Calculated properties

PbSn2Se3 (Immm) by LDA => volume 26.3 Å³/atom
beta-molybdenum monoboride, +1.6% biaxial strain parallel to (001) by r2SCAN => volume 10.5 Å³/atom [observed: unstrained MoB (I41/amd): volume 10.23 Å³/atom (diffraction)]
cubic ZnNiLu2 (Fm-3m) by SOGGA => volume 18.5 Å³/atom
rhombohedral AlGa4As5 (R3m) by PBEsol => volume 22.7 Å³/atom
hexagonal AgYSi (P-62m) by PBEsol => volume 19.3 Å³/atom
monoclinic Bi3Y3La3Te2Se (Cm), external pressure of 4 GPa by HISS => volume 29.9 Å³/atom
PbCd4Te2Se3 (Cm) by PBEsol => volume 31.6 Å³/atom
β-Y2Si2O7 (C2/m), +0.75% biaxial strain in the (100) plane by vdW-DF3-opt2 => volume 13.2 Å³/atom [observed: unstrained Y2Si2O7 (C2/m): volume 12.92 Å³/atom (280 K, diffraction)]
rhombohedral Ga2In3N4As (R3m), [0001] axis strained uniaxially by +0.75% by PBEsol => volume 16.0 Å³/atom
orthorhombic CrHf5 (Cmmm) by PBEsol => volume 19.7 Å³/atom
tetragonal Fe3GeAl2 (P4/mmm) by LDA => volume 11.2 Å³/atom
tetragonal AuKC2 (P4/mmm) by LDA => volume 21.6 Å³/atom